Calculated properties

Within CHGNet 0.3.0 (machine-learned potential), CrMn2ZnO6 (No. 146) ((0001) biaxial strain, ε = +0.75%) is found to have an atomic volume of 10.5 Å3/atom. Mo2WSe6 (No. 187) ((0001) biaxial strain, ε = -3%) was studied in HSE06+D3, where its computed VBM–CBM gap equals 1.49 eV. AgYBa2O4 (No. 123) was studied in SevenNet-0 (machine-learned potential) (remark: without LO-TO splitting), where its maximum zone-center phonon frequency (no LO-TO splitting) equals 559 cm-1. Within MACE-MPA-0 (machine-learned potential), Ta2AlTiO8 (No. 3) is found to have a formation energy of -3.07 eV per atom. Within PBEsol, Co2Fe2Si (No. 166) is found to have a DOS within ~0.2 eV of EF of 0.699 states/eV per atom, a spin polarization near EF of -27.22 %, a largest on-site spin moment of 2.278 μB, a MAE per atom (> 0 for easy axis) of 0.059 meV atom⁻¹, a K_MCA (> 0 for an easy axis) of 0.885 MJ/m³ and an orbital magnetic moment μL of the most magnetic species of 0.047 μB. Fe2CoMn (No. 123) (+1.5% strain along the [001] axis, no transverse cell relaxation) was studied in MEAM (force field), where its energy relative to the unstrained structure equals 1.906 meV atom⁻¹ and its tension-positive uniaxial stress equals 3.386 GPa. Within v2-sregTM, MgSbF5 (P-1) (on the lattice of MgAuF5) is found to have a computed VBM–CBM gap of 1.93 eV. Al2CoDy (No. 63) was studied in PBEsol+DMFT, where its largest lasting magnetic moment of any d shell in the paramagnetic regime equals 0.092 μB, its highest instantaneous on-site magnetic moment of the d electrons equals 1.357 μB and its quasi-particle mass in units of the bare band mass equals 1.140. Mn3B4 (Immm) (at 8 GPa) was studied in PBEsol+DMFT, where its largest lasting magnetic moment of any d shell in the paramagnetic regime equals 1.378 μB, its highest instantaneous on-site magnetic moment of the d electrons equals 2.281 μB and its quasi-particle mass in units of the bare band mass equals 3.500. As2SeTe2 (No. 166) was studied in optB88-vdW, where its C33 equals 35.48 GPa, its C44 equals 16.39 GPa and its Poisson's ratio (Voigt–Reuss–Hill average) equals 0.244. Within HSE06, a 2D slab of GeBiSbSe4 is found to have a computed min. direct gap of 0.738 eV. Cr3Si-type AlMo3 (+1% [111] uniaxial strain) was studied in SG4, where its DOS within ~0.2 eV of EF equals 0.446 states/eV per atom, its energy relative to the unstrained structure equals 1.266 meV atom⁻¹ and its tension-positive uniaxial stress equals 2.865 GPa. Fe5V4Ge (No. 123) was studied in PET-OMat-S (machine-learned potential), where its min. optical phonon freq. at Γ (imag. as negative) equals 72.46 cm-1. Within PET-OMat-S (machine-learned potential), Ni6Pd2CoFe3 (No. 99) ((110) biaxial strain, ε = +1.5%) is found to have an energy relative to the unstrained structure of 5.632 meV atom⁻¹ and a mean in-plane normal stress in the tension-positive convention of 5.036 GPa. Within PBEsol, AlZnMg6 (No. 65) (ordered Cmmm structure) is found to have a DOS within ~0.4 eV of EF of 0.396 states/eV per atom and a total energy with respect to the P4/mmm-ordered phase of 1.430 meV atom⁻¹. CdBa2N2 (No. 139) (+1% strain along the [110] axis, no transverse cell relaxation) was studied in r2SCAN (remark: doubtful), where its CBM effective mass equals 0.72 m_0. SiSe2 (No. 72) (under 6 GPa) was studied in HSE06+D3, where its unit-cell edge length a equals 5.548 Å, its unit-cell parameter b equals 8.572 Å, its cell length c equals 5.665 Å, its theoretical density equals 4.586 g/cm³, its mean distance to the closest neighbouring atom equals 2.252 Å and its shortest center-to-vertex distance in the Si coordination polyhedron equals 2.252 Å. As measured, SiSe2 (Ibam) has a = 5.998 Å (structure determination, on the paper's own axes). As measured, SiSe2 (Ibam) at ambient pressure has a density of 3.65 g/cm³. Ti3S2SeTe3 (No. 146) (in the Hf3S2SeTe3 lattice) was studied in rev-vdW-DF2, where its optical reflectance for 589 nm light equals 42.15 %, its index of refraction at 589 nm equals 2.538, its k (589 nm) equals 2.243, its index of refraction at 193 nm equals 1.708 and its k (193 nm) equals 1.300. BaCa2Al (Cmcm) was studied in PBEsol, where its min. optical phonon freq. at Γ (imag. as negative) equals 49.66 cm-1. Within r²SCAN50, GaIn2Se2S (No. 156) is found to have a computed VBM–CBM gap of 3.58 eV. Within MACE-MPA-0 (machine-learned potential), NiCoNb (No. 63) is found to have an incompressibility of 224 GPa. Within rVV10, C6H8N2O2Te (No. 14) is found to have a directional harmonic mean hole mass ⟨1/mh*⟩⁻¹ of 4.995 m_0, a Hill-averaged shear modulus GH of 5.41 GPa, an isotropic Young's modulus in the Voigt–Reuss–Hill (VRH) scheme of 14.67 GPa and a Poisson's ratio (Voigt–Reuss–Hill average) of 0.355. CoPb2TeO6 (No. 148) (+3.6% [0001] uniaxial strain) was studied in PBEsol, where its atomic volume equals 12.9 Å3/atom. When unstrained CoPb2TeO6 (Fm-3m) is measured, the volume is 12.82 Å³/atom (diffraction). Within HSE06, SnCdPb2Se4 (No. 156) (in the Pb2CdZnSe4 lattice) is found to have a computed min. direct gap of 1.451 eV. Within vdW-DF, CH4 (No. 217) (remark: without LO-TO splitting) is found to have a maximum zone-center phonon frequency (no LO-TO splitting) of 3029 cm-1. CuAg2SbTe4 (No. 82) was studied in PET-MAD-S 1.6 (machine-learned potential) (remark: without LO-TO splitting), where its maximum zone-center phonon frequency (no LO-TO splitting) equals 174 cm-1. ZnMg3STe3 (No. 160) was studied in r²SCANh, where its onset of the high-absorption region (α ≥ 10/μm) equals 3.855 eV, its optical reflectance for 589 nm light equals 17.48 %, its index of refraction at 589 nm equals 2.437, its k (589 nm) equals 0.000, its index of refraction at 193 nm equals 2.022 and its k (193 nm) equals 2.100. Within mBEEF, Ag3RuNb2 (No. 194) is found to have an atomic volume of 16.9 Å3/atom. Heusler AlCo2Zr was studied in OFR2, where its formation energy equals -0.55 eV per atom. Ni6Pt2LaCaB2 (No. 191) ((0001) biaxial strain, ε = -1%) was studied in PBEsol, where its optical reflectance for 589 nm light equals 56.15 %, its index of refraction at 589 nm equals 3.339, its k (589 nm) equals 3.411, its index of refraction at 193 nm equals 1.377 and its k (193 nm) equals 1.804. W2Zr3 (No. 139) (+1.6% strain along the [001] axis, no transverse cell relaxation) was studied in r²SCAN+SOC, where its computed VBM–CBM gap equals 0.00 eV. Within r2SCAN, FeAl5V2 (No. 65) is found to have a DOS within ~0.2 eV of EF of 0.288 states/eV per atom, a spin polarization near EF of -78.81 % and a largest on-site spin moment of 2.854 μB.